orthorhombic Ti4HfN5 [Immm], at 8 gigapascals by PBE => atomic volume 10 Å3/atom
CdS [P-6m2] by PBE+D3(BJ) => mass per unit volume 5.822 g cm⁻³, ⟨dNN⟩ 2.749 Å, lattice parameter a 3.732 Å, lattice constant c 3.416 Å, shortest Cd nearest-neighbor distance 2.749 Å; vs expt.: CdS (wurtzite, zincblende): density = 4.82 g/cm³ (300 K)
AlB2-type WB2 [P6/mmm] by PBEsol => lowest ω_opt(Γ) (< 0 if imaginary) 216.4 cm^-1
cubic HfPbO3 [Pm-3m], initialized in Pm-3m symmetry by PBE (remark: doubtful: it includes the strain energy of another functional's geometry) => enthalpy of formation -2.5 eV atom⁻¹
tetragonal TiNbSr2O6 [P4/mmm], under biaxial strain of +4.5% in the (100) plane by LDA => density of electronic states g(E) within roughly 0.2 eV on either side of the Fermi level 0.206 states/eV per atom, E_strain 57.91 meV per atom, mean biaxial stress (tension positive) 15.71 GPa
cubic SnInPt [F-43m] by PBEsol (remark: without LO-TO splitting) => highest optical phonon frequency at Γ 138 cm^-1
In3GaP3As [Ima2] by PBE => calculated electronic band gap 0.3 eV
orthorhombic AlB7N8 [Imm2] by PBE+D3(BJ) => lattice parameter a 2.576 Å, lattice constant b 26.61 Å, lattice constant c 4.530 Å, mass per unit volume 2.296 g cm⁻³, ⟨dNN⟩ 1.477 Å
orthorhombic Mn2VMg2O8 [Pmn21] by PBE+U => lattice parameter a 5.868 Å, lattice constant b 5.039 Å, lattice constant c 9.438 Å
hexagonal Al2NP [P-6m2] by LDA => directionally averaged hole effective mass (harmonic mean) 1.165 m_0
cubic VBaO3 [Pm-3m] by r2SCAN => magnetic moment per atom 0.2 μ_B/atom
Ti2S3O [Amm2], -0.8% uniaxial strain along [010] by r2SCAN => DOS at the Fermi level 0.064 states/eV per atom
RbAgO [I4/mmm], started as I-4 by PET-MAD-S 1.6 (machine-learned potential) => atomic volume 24 Å3/atom; vs expt.: volume = 23.74 Å³/atom (diffraction)
In4AsN3 [P-43m], +0.75% uniaxial strain along [111] by GFN1-xTB (tight binding) (remark: without LO-TO splitting) => highest optical phonon frequency at Γ 413 cm^-1
Ce2CuS4 [I4/mmm] by PBEsol => spin polarization P close to the Fermi level 94.41 %, largest local magnetic moment (spin contribution) 0.768 μ_B
tetragonal Zn3Rh3Hf2 [P4mm] by PBE => density of electronic states g(E) within roughly 0.2 eV on either side of the Fermi level 0.456 states/eV per atom
C11b AlCr2 [I4/mmm] by PBE => lowest ω_opt(Γ) (< 0 if imaginary) 212.5 cm^-1
cubic Sr2Si [Fm-3m], lattice parameters set to Ca2Si values by r2SCAN+D3(BJ) => shear modulus (VRH average) 19.19 GPa, modulus of elasticity (Hill average) 52.16 GPa, elastic stiffness coefficient c11 95.54 GPa, elastic stiffness coefficient c12 44.59 GPa, elastic stiffness coefficient c44 15.86 GPa
hexagonal Al3Zr4C6 [P63/mmc], at 2.5 gigapascals by r2SCAN => density of electronic states g(E) within roughly 0.4 eV on either side of the Fermi level 0.085 states/eV per atom
monoclinic Zn5HgS4Se2 [Cm], under biaxial strain of +1.5% in the (001) plane by SevenNet-0+D3(BJ) (machine-learned potential) => atomic volume 22 Å3/atom
Ca6Cr5O15 [P1] by PBE+U => atomic volume 12 Å3/atom
AlB2-type VB2 by PBEsol => bulk modulus K 300 GPa; vs expt.: bulk modulus = 286 GPa
tetragonal SiGa [I-4m2] by LDA => atomic volume 16 Å3/atom
Cd3Tl [R-3m] by PBE (remark: doubtful) => ⟨dNN⟩ 3.171 Å, lattice parameter a 3.345 Å, lattice constant c 31.04 Å
hexagonal Ge3Si3N8 [P-6], under biaxial strain of +1.5% in the (0001) plane by PBE (remark: doubtful) => directionally averaged hole effective mass (harmonic mean) 2.520 m_0
tetragonal HfGeZr2Se8 [P-42m] by PBE (remark: doubtful: the gap is so narrow that the bands may be crossed or inverted) => calculated direct band gap 0.339 eV
hexagonal Hf3Si3N8 [P-6] by PBE (remark: doubtful) => directionally averaged hole effective mass (harmonic mean) 3.336 m_0
tetragonal TiAg2Cs2Se4 [P42/mcm] by PBEsol => atomic volume 29 Å3/atom
cubic InB3P4 [P-43m] by GFN1-xTB (tight binding) (remark: without LO-TO splitting) => highest optical phonon frequency at Γ 614 cm^-1
ReO3-type WO3, under biaxial strain of -3% in the (110) plane by PBE (remark: doubtful) => lowest ω_opt(Γ) (< 0 if imaginary) -309.1 cm^-1
CuPt-ordered AlGaAs2, -3% [0001] uniaxial strain by CHGNet 0.3.0 (machine-learned potential) => lowest ω_opt(Γ) (< 0 if imaginary) 50.27 cm^-1
monoclinic Ni5CoIr2Si8 [Pm], -1% [010] uniaxial strain by PBE => maximum first-shell Co–neighbour separation r_max 2.856 Å, avg. transverse strain εT 0.418 %